| Crystal | Space group | System | Theory | Remark | Result | experimental value |
|---|---|---|---|---|---|---|
| In<sub>8</sub>Ag(100) slab | I4/mmm | 14.7-Å-thick slab | r2SCAN+rVV10 | - | work function Φ 4.06 eV | - |
| Ga<sub>7</sub>Ni<sub>3</sub> | Im-3m | Pd replacing Ni (Pd<sub>Ni</sub>), 1/12 substitution | r²SCAN | - | N(E) within ~0.4 eV of E<sub>F</sub> 0.243 states/eV per atom | - |
| Ga<sub>4</sub>PtIr<sub>3</sub> | P4/mmm | - | MACE-MPA-0 (machine-learned potential) | - | V/N 14.4 Å^3/atom | - |
| GaMg<sub>2</sub>(10-10) slab | R32 | 9.2-Å-thick slab | SCAN+rVV10 | - | work function Φ 3.59 eV | - |
| L10 PtCo | P4/mmm | - | r²SCAN | - | magnetic moment 1.21 μB per atom | net moment 1.2 μB/atom |
| Hg<sub>3</sub>CdO<sub>4</sub> | Pm | - | r2SCAN+D3(BJ) | - | onset energy of strong light absorption (abs. coeff. 10/μm) 2.504 eV; R at 589 nm 20.50 %; refractive index at 589 nm 2.599; extinction coefficient at 589 nm 0.352; refractive index at 193 nm 1.873; extinction coefficient at 193 nm 1.149 | - |
| YBr3 | R-3 | sheet, 3 layers | r2SCAN+D3(BJ) | - | effective mass of electrons 1.24 m_e | - |
| Ta<sub>2</sub>LiNaS<sub>4</sub> | P-3m1 | - | PBEsol | - | formation energy per atom -1.33 eV per atom | - |
| Sr<sub>2</sub>P(11-20) slab | R-3m | 4.5-Å-thick slab | PBEsol | - | surface formation energy 0.58 J m⁻² | - |
| Zn<sub>7</sub>IrSr<sub>2</sub> | P-4m2 | neutral Sr-site vacancy (V<sub>Sr</sub>), 30-atom cell, μ<sub>i</sub> = μ<sub>i</sub>(pure element) | PBEsol | - | defect formation enthalpy ΔH<sub>f</sub> 3.13 eV | - |
| Ga5AlN2As4 | Cm | S substituting for N (site 1 of 2), 1 in 6 | r²SCAN | - | substitution energy -1.00 eV | - |
| SnAu<sub>3</sub>Ba<sub>2</sub>Sb<sub>4</sub> | C222 | - | PBEsol | - | N(E) within ~0.4 eV of E<sub>F</sub> 0.338 states/eV per atom | - |
| La<sub>2</sub>SbO<sub>2</sub>(101) slab | I4/mmm | 11.5-Å-thick slab | vdW-DF-cx | doubtful: the cells may differ in a second way, such as a distortion that only some of them made, so their differences needn't come from the stated change | N(E) within ~0.2 eV of E<sub>F</sub> 0.102 states/eV per atom | - |
| In3N2P | Cmc21 | Pb substituting for In (site 3 of 3), 1 in 12 | r²SCAN | - | N(E) within ~0.4 eV of E<sub>F</sub> 0.108 states/eV per atom | - |
| Pt4Cu3Sn | I4/mmm | - | r²SCAN | - | N(E) within ~0.2 eV of E<sub>F</sub> 0.322 states/eV per atom | - |
| SnPb<sub>6</sub>PTe<sub>6</sub> | P1 | well-separated dopants | rev-vdW-DF2 | doubtful: it includes the strain energy of another functional's geometry | pair association energy (negative favors association) 0.175 eV | - |
| MgYAlGe2 | P3m1 | (11-20) surface, 6.4 Å film | HISS | - | calculated band-gap energy 0.26 eV | - |
| Pb<sub>4</sub>GeTe<sub>5</sub>(110) slab | I4 | 14.2-Å-thick slab | HSE06 | - | CBM depth below vacuum 3.20 eV | - |
| ScBa<sub>2</sub>O<sub>4</sub>(001) slab | I4/mmm | 19.8-Å-thick slab | OFR2 | - | N(E) within ~0.2 eV of E<sub>F</sub> 1.205 states/eV per atom | - |
| MoHfN<sub>2</sub> | P-6m2 | W replacing Hf (W<sub>Hf</sub>), doped with 25% tungsten | r²SCAN | - | length of lattice vector a 3.583 Å; unit cell dimension c 4.409 Å; mean distance between the dopant and its 5 nearest neighbours 2.075 Å; relative change in volume per atom -1.892 % | - |
| ZnPbO<sub>2</sub> | P4mm | isolated sheet, 1 layer thick | r2SCAN+rVV10 | - | calculated direct gap E<sub>g</sub>,dir 2.086 eV | - |
| Cu<sub>2</sub>Pd<sub>7</sub> | P-31m | neutral Pd-site vacancy (V<sub>Pd</sub>) (next to 6 Cu and 6 Pd), supercell of 27 atoms, under palladium-rich conditions | BEEF-vdW | doubtful: it includes the strain energy of another functional's geometry | defect formation enthalpy ΔH<sub>f</sub> 0.96 eV | - |
| antifluorite Mg<sub>2</sub>C(111) slab | - | 15.7-Å-thick slab | LDA | - | calculated band-gap energy 1.12 eV | - |
| Ru<sub>2</sub>WTi<sub>3</sub> | - | slab cut parallel to the (110) plane, approximately 9 Å thick, with Pt on the outermost Ru sites | vdW-DF-cx | - | N(E) within ~0.2 eV of E<sub>F</sub> 0.996 states/eV per atom | - |